First-principles data

compound  space group  functional  result  experimental value
zinc-blende GaP  F-43m  WC  volume 20.6 A^3/atom  volume 20.24 Å³/atom (diffraction)
tetragonal ZnInGaSe₄  I4̄, no. 82  GGA-PBEsol  D_calc 5.394 g/cc; mean NN distance 2.458 Å; unit-cell edge length a 5.537 Å; c 11.36 Å; mean In–neighbor distance (4 nearest neighbors) 2.602 Å; mean Ga–neighbor distance (4 nearest neighbors) 2.428 Å  -